Calculated properties

CuAgCoBr$_4$ (I$\bar{4}$) by hybrid DFT (HSE06) -> atomic volume 29 A^3/atom
MgZn$_6$Se$_7$ (R3m) by PET-OMat-S (machine-learned potential) -> atomic volume 24 A^3/atom
HfTi2AlC4 (Pmmm) by PET-OMAD-S (machine-learned potential) -> atomic volume 11 A^3/atom
Na$_2$LiTaS$_4$ (P$\bar{4}$2m), -1% uniaxial strain along [100] by DFT (r2SCAN) -> atomic volume 36 A^3/atom
LiCuGa2Se2S2 (C2), +1.2% biaxial strain in the (010) plane by PET-OMat-S+D3(BJ) (machine-learned potential) -> atomic volume 21 A^3/atom
CsLiMgO$_2$ (C2/m) by r2SCAN+rVV10 -> atomic volume 15 A^3/atom
MgY$_3$O (Pmmm) by DFT (PBEsol) -> atomic volume 22 A^3/atom
Si$_2$S$_3$O (C2) by DFT-LDA -> atomic volume 19 A^3/atom
LiZn$_2$ScO$_4$ (I$\bar{4}$2m) by rigid-ion Morse (force field) -> atomic volume 12 A^3/atom
VNbRh$_6$ (P4/mmm) by PET-MAD-S 1.6 (machine-learned potential) -> atomic volume 14 A^3/atom
CsNO3 (Pmmn) by hybrid DFT (HSE06) -> atomic volume 18 A^3/atom; vs lab value: CsNO3 (P31): volume 17.70 Å³/atom (diffraction)
RbKSb2S4 (C2) by DFT (r2SCAN) -> atomic volume 32 A^3/atom
Mg4InGaSb2N8 (Pm) by DFT (PBEsol) -> atomic volume 13 A^3/atom
ordered ZnS$_{0.2}$Te$_{0.8}$ (R3m) by PET-MAD-S 1.6 (machine-learned potential) -> atomic volume 27 A^3/atom
Y$_2$Se$_2$Te (Immm) by DFT (r2SCAN) -> atomic volume 32 A^3/atom
LiNi$_2$P$_2$ (I4/mmm) by DFT-LDA -> atomic volume 12 A^3/atom; vs lab value: volume 13.04 Å³/atom (diffraction)
Sc$_5$AgS$_8$ (F$\bar{4}$3m) by DFT (r2SCAN) -> atomic volume 22 A^3/atom
ordered Ba$_{0.5}$Sr$_{0.5}$F (R$\bar{3}$m), +3% biaxial strain in the (0001) plane by PET-MAD-S 1.6 (machine-learned potential) -> atomic volume 30 A^3/atom
KAgCdSe$_2$ (P2/c) by PET-MAD-S 1.6+D3(BJ) (machine-learned potential) -> atomic volume 28 A^3/atom
Mg$_3$Hf$_2$TiIr$_3$Ga$_3$ (Imm2), +2.4% biaxial strain in the (001) plane by DFT (r2SCAN) -> atomic volume 16 A^3/atom
ordered Si$_{0.5}$Ge$_{0.375}$Sn$_{0.125}$ (R3m) by rev-vdW-DF2 -> atomic volume 23 A^3/atom
LuAlCl$_6$ (C2) by vdW-DF-cx -> atomic volume 26 A^3/atom
TlCu4S3 (P4/mmm) by PET-OMAD-S (machine-learned potential) -> atomic volume 17 A^3/atom
VWSb$_4$ (Cm) by AM05 -> atomic volume 21 A^3/atom
PtTeO$_4$ (I$\bar{4}$) by TM -> atomic volume 14 A^3/atom
Sn$_2$S$_3$ (C2/m) by r2SCAN+rVV10 -> atomic volume 24 A^3/atom; vs lab value: Sn2S3 (Pnma): volume 23.34 Å³/atom (diffraction)
ordered Hf$_{0.5}$Zr$_{1.5}$Pd (P4mm) by hybrid DFT (HSE06) -> atomic volume 20 A^3/atom
TaRh$_2$ (Cmmm), +1.6% biaxial strain in the (001) plane by DFT (r2SCAN) -> atomic volume 15 A^3/atom
Co$_2$AlSi (P4/mmm) by DFT (PBEsol) -> atomic volume 11 A^3/atom
ordered InP$_{0.8}$Sb$_{0.2}$ (Imm2) by BLYP -> atomic volume 30 A^3/atom
rutile SnO$_2$ (P4$_2$/mnm) by r2SCAN+D3(BJ)-ATM -> atomic volume 12 A^3/atom; vs lab value: volume 11.92 Å³/atom (diffraction)
Y$_2$Rh$_3$Si (R$\bar{3}$m) by hybrid DFT (HSE06) -> atomic volume 17 A^3/atom